First-principles data

| Formula | Symmetry | Case | Method | Remark | Result | observed |
|---|---|---|---|---|---|---|
| lead monoselenide | - | 2D slab, uniaxial strain εyy = +0.5%, y in-plane and ⊥ shortest lattice vector | GFN1-xTB (tight binding) | - | energy difference ΔE with respect to the unstrained lattice 0.123 meV/atom; in-plane uniaxial stress (+ tensile, − compressive) 0.185 N/m | - |
| InCrO3 | R3c, rhombohedral | -2% isotropic strain within the (10-10) plane | MACE-MPA-0 (machine-learned potential) | - | atomic volume 11 Å³/atom | - |
| CaZnO2 | P3m1 | - | LDA | - | G_VRH 22.45 GPa; E_Hill 63.04 GPa; elastic stiffness coefficient c11 146.8 GPa; elastic stiffness coefficient c12 90.29 GPa; elastic stiffness coefficient c13 94.26 GPa | - |
| Co2GeSi | P21 | +4.5% shear strain between [001] and [010] | LDA | - | computed E_gap 0.0 eV | - |
| K2O6BrCl | R3m, rhombohedral | ε = +3.6% along [1-100], all other strain components zero | r2SCAN | - | computed E_gap 4.9 eV | - |
| Ga2Se3 | P6122 | at 1.5 GPa | PET-OMat-S (machine-learned potential) | - | atomic volume 25 Å³/atom | Ga2Se3 (Cc) at ambient pressure: volume = 24.56 Å³/atom (diffraction) |
| lutetium(III) fluoride | P-3m1, trigonal | - | GW (G0W0 from PBE) | doubtful: a single step from semilocal orbitals may not be sound here | computed E_gap 7.3 eV | - |
| Sn4C3Ge | P3m1, trigonal | - | rev-vdW-DF2 | - | atomic volume 19 Å³/atom | - |
| SrHg2PAs | P4mm, tetragonal | - | HSE03 | - | computed E_gap 0.0 eV | - |
| Co3NiSi8 | Pm-3m, cubic | ε = +2.4% along [001], all other strain components zero | PBE | - | mean nearest-neighbor separation 2.344 Å; min. Co–1NN distance 2.342 Å; first-shell Co bond distance (max.) 2.345 Å | - |
| SrErMn10 | Pmmm, orthorhombic | - | PBE | - | atomic volume 16 Å³/atom | - |
| PdNiGeSi | Pm | +2.4% uniaxial strain along [100] | r2SCAN | - | electronic density of states near the Fermi level (within about 0.2 eV) 0.289 states/eV per atom | - |
| ZnHgSTe | R3m, rhombohedral | using the CdHgSTe cell parameters | PBEsol | - | mean nearest-neighbor separation 2.531 Å; average distance from the Zn site to its 4 nearest neighbors 2.622 Å | - |
| BaPbSn2O6 | Amm2, orthorhombic | -0.8% isotropic strain within the (001) plane | PBE | - | energy difference ΔE with respect to the unstrained lattice 1.711 meV/atom; average of the two in-plane principal stresses (tension taken as positive) -2.240 GPa | - |
| BaPbO3 | Imma | +0.8% biaxial strain in the (001) plane | PBE | - | lattice constant a 6.181 Å; b lattice parameter 8.747 Å; cell length c 6.183 Å; theoretical density 7.798 g cm⁻³; mean nearest-neighbor separation 2.318 Å; min. O–1NN distance 2.216 Å | BaPbO3 (orthorhombic distorted perovskite, Imma): a = 6.02, b = 6.063, c = 8.501 Å (ceramic, 300 K, Ibmm setting, X-ray powder diffraction, on the paper's own axes); unstrained BaPbO3 (perovskite type): density = 8.352 g/cm³ (X-ray cell volume) |
| CoNiAl2 | Fm-3m, cubic | - | PBE | - | lowest optical phonon frequency at Γ (imaginary shown as negative) 197.6 1/cm | - |